How well do first-principles methods describe K2Ga2O(BO3)2 (P321)?

Volume. Calculations give 14.22 Å³/atom with r2SCAN, 14.44 Å³/atom with HSE06 and 13.99 Å³/atom with r2SCAN+rVV10. In the lab it is 14.15 Å³/atom (diffraction).